Task: estimate the HISS+SOC result for magnesium monosulfide (P3m1, no. 156).
Answer: average electron effective mass 0.28 m_0

Q: What does HSE06 give for TaPtSe2Te2 (P-3m1, no. 164)?
A: The calculated Eg is 0.00 eV.

Task: estimate the r2SCAN-L result for Hf5TaAlC3 (P3m1).
Answer: calculated Eg 0.00 eV

Q: What does HSE06 give for Ag2HgGeS4 (I-42m)?
A: The calculated Eg is 1.31 eV.

Task: estimate the r2SCAN+D3(BJ) result for CaS2C2O6Br6 (R-3, no. 148) (remark: doubtful).
Answer: directionally averaged hole effective mass (harmonic mean) 1.904 m_0

Task: estimate the r2SCAN+D3(BJ) result for C9H5F3MoO3 (P1) (at 8 GPa) (remark: without LO-TO splitting).
Answer: highest-frequency Γ mode without LO–TO splitting 3365 cm-1
In the lab, C9H5F3MoO3 (P1) at ambient pressure shows a highest zone-centre phonon of 3126 cm⁻¹ (ATR infrared spectroscopy).

Q: What does r2SCAN give for Ga2GeO (I-42d, no. 122) (lattice fixed to that of Al2GeO)?
A: The calculated Eg is 0.00 eV.

Task: estimate the r2SCAN result for Sr4Bi3SbO14 (C2/m, no. 12).
Answer: theoretical density 6.724 g cm⁻³, avg. NN distance rNN 2.129 Å, length of lattice vector a 13.24 Å, length of lattice vector b 7.741 Å, cell parameter along the c axis 7.875 Å and lattice parameter β (conventional cell) 125.9 degrees

Task: estimate the HSE06+D3(BJ) result for Ti2ZrSeTe5 (P3m1).
Answer: calculated Eg 0.00 eV

Task: estimate the PBEsol result for Ag2CdSnTe4 (I-42m).
Answer: G_VRH 13.21 GPa, VRH-averaged elastic modulus E 36.06 GPa, C11 55.36 GPa, C12 39.32 GPa, C13 39.32 GPa and C33 55.11 GPa

Task: estimate the r2SCAN+rVV10 result for VMo2TaSe8 (P3m1, no. 156) (uniaxial strain ∥ [11-20]: +1.5%).
Answer: average transverse strain -0.333 %

Task: estimate the DD-r2SCANH result for Na2H4ScO4Cl (P4/nmm, no. 129) (lattice fixed to that of Na2H4AlO4Cl).
Answer: calculated Eg 8.71 eV